Computed values

r²SCAN+SOC predicts that Sc6As2PSb3 (C2/m, monoclinic) has an atomic volume of 22.5 Å3/atom.
MS-B86bl predicts that Ag8Sn (I4/mmm, tetragonal) (remark: doubtful: it includes the strain energy of another functional's geometry) has a ΔEf of -0.02 eV per atom.
PBEsol gives a (001)-oriented surface of Ti5Co6Cu (Immm, orthorhombic) (12.1-Å-thick slab) a specific surface energy of 2.33 J/m^2.
r2SCAN predicts that MnAl5 (P6322, hexagonal) has an electronic density of states near the Fermi level (within about 0.4 eV) of 0.389 states/eV per atom.
PBEsol predicts that Ca6SnSiNF (F-43m, cubic) has a ΔEf of -1.23 eV per atom.
HSE06 predicts that the neutral point defect Sn_i in SnSiO3 (R-3, rhombohedral) (30-atom cell, chemical potentials of the pure elements) (remark: doubtful: it includes the strain energy of another functional's geometry) has a defect formation enthalpy ΔHf of 2.74 eV.
PBEsol gives Cu2AgTaSSe3 (Cm, monoclinic) a mean clamped-ion dielectric constant of 6.606 and a direction-averaged n(0) of 2.570.
r²SCAN+SOC predicts that BaSrAgBi (F-43m, cubic) has a calculated energy band gap of 0.20 eV.
r2SCAN predicts that a (010)-oriented surface of InCu3O2 (Cmce, orthorhombic) (11.0-Å-thick slab) has an E_vac − E_VBM of 4.81 eV.
r²SCAN+rVV10+SOC predicts that the point defect Se_P (next to 1 Al and 3 In) in In3AlP2Sb2 (Pm, monoclinic) (substitution level 1/8) (remark: doubtful: it includes the strain energy of another functional's geometry) has a substitutional energy of 0.37 eV.
r2SCAN predicts that the neutral point defect V_Sr (next to 7 Cu and 6 Sr) in Sr4Cu3Ga (Pmm2, orthorhombic) (32-atom supercell) has an electronic density of states near the Fermi level (within about 0.4 eV) of 0.634 states/eV per atom.
PET-OMat-S (machine-learned potential) gives GdCoB2 (Cc) a modulus of rigidity (Hill average) of 49.56 GPa, a Hill-averaged Young's modulus of 132.1 GPa, a maximum zone-centre vibrational frequency of the computational cell of 914.0 cm-1, a Poisson's ratio (Hill) of 0.333, a longitudinal wave velocity of the polycrystalline aggregate of 5.264 km s⁻¹ and a polycrystalline transverse sound velocity of 2.634 km s⁻¹.
HSE06 gives a neutral Ge vacancy (5-fold site) in SrZn4Ge3 (P4/mmm) (32-atom cell) an electronic density of states near the Fermi level (within about 0.4 eV) of 0.190 states/eV per atom.
r2SCAN gives the neutral point defect N_i in Hf2Ga2Al (Fdd2, orthorhombic) (30-atom supercell) an electronic density of states near the Fermi level (within about 0.4 eV) of 0.373 states/eV per atom.
r2SCAN gives Ti2TaMoPt4Al8 (Fmm2, orthorhombic) an atomic volume of 15.5 Å3/atom.
HSE06 predicts that Ba4B2N4O (Cmce, orthorhombic) has a lattice parameter along the a axis of 15.76 Å, a lattice parameter b of 7.288 Å and a c lattice constant of 7.317 Å. When it is measured, a = 15.753, b = 7.291, c = 7.319 Å (diffraction, on the paper's own axes).
HISS gives Ta9As2Te16 (P1) (middle pair) an electronic density of states near the Fermi level (within about 0.4 eV) of 0.261 states/eV per atom.
PBEsol gives Li substituting for Ge (3-fold site) in a sheet of Ge2SeTe (25% Li) (remark: doubtful) an E_vac − EF of 4.44 eV.
r²SCAN+D3(BJ)-ATM predicts that a (110)-oriented surface of AgZn4 (I4/m, tetragonal) (13.0-Å-thick slab) has an electronic density of states near the Fermi level (within about 0.2 eV) of 0.308 states/eV per atom.
PBEsol predicts that the neutral point defect V_Rh in TaRh (P4/nmm, tetragonal) (supercell of 32 atoms, under rhodium-rich conditions) has a defect formation enthalpy ΔHf of 2.06 eV.
r²SCAN+rVV10 predicts that a (001)-oriented surface of Sr2VN3 (C2/c, monoclinic) (6.1-Å-thick slab) has an E_vac − E_VBM of 3.84 eV.
AM05 gives Hf3RhCo2 (P4/mmm) an electronic density of states near the Fermi level (within about 0.4 eV) of 0.959 states/eV per atom and a DOS spin polarization near EF of -3.79 %.
PET-OMat-S (machine-learned potential) predicts that the point defect Sn_As in CuCoAs (P4/nmm, tetragonal) (substitution level 1/8) has a substitutional energy of 0.63 eV.
HSE03+SOC predicts that the point defect Cu_Li in ferroelectric LiTaO3 (R3c, rhombohedral) (substitution level 1/14) has a calculated largest spacing between adjacent energy levels near the Fermi level of 2.822 eV and a calculated occupied-unoccupied gap of 2.822 eV. Experiment gives undoped LiTaO3 (R3c) a band gap of 4.7 eV.